Computed values

Within HSE06, orthorhombic Ag3PSe4 (Pmn2_1, No. 31) is found to have a computed Eg^dir of 1.31 eV, a computed band gap with SOC of 1.31 eV, a D_calc of 5.50 g/cc and an energy relative to the most stable decomposition products of -21 meV/atom.

orthorhombic GaZr6N4 (Cmcm, No. 63) was studied in r2SCAN, where its D_calc equals 7.10 g/cc, its energy relative to the most stable decomposition products equals 46 meV/atom, its cohesive energy per atom equals 6.66 eV/atom and its density of states at the Fermi level equals 0.43 per eV per atom.

Within r2SCAN, ScF3 (Pnma) is found to have an average volume per atom of 10.6 Å³ per atom. In experiments on ScF3 (Pm-3m), the volume is 16.15 Å³/atom (300 K, diffraction).

Within r2SCAN+rVV10, berlinite (AlPO4) is found to have a net magnetic moment μ of 0.00 Bohr magnetons per atom.

Within r2SCAN+rVV10, hexagonal La2Pd12P7 (P-6, No. 174) is found to have a net magnetic moment μ of 0.00 Bohr magnetons per atom.

Within PBEsol, Ti4Ge3 (I-43d) is found to have an average volume per atom of 15.9 Å³ per atom.

tetragonal SrLaAlVO6 (I-4, No. 82) was studied in HSE06, where its computed E_gap equals 2.55 eV.

ZnP2 (P21/c) was studied in r2SCAN, where its K0 equals 78 GPa. Measurements on ZnP2 (P43212) find a bulk modulus of 63.6 GPa (by ultrasound, on a single crystal).